Cs₃As in P6₃cm, #185 / r2SCANh / ΔE_f -0.4 eV/atom
TiOBr in Pmmn, #59 / BLYP (remark: it relaxed far from the starting structure) / V/N 34 Å^3/atom; vs experiment: volume = 18.77 Å³/atom (diffraction)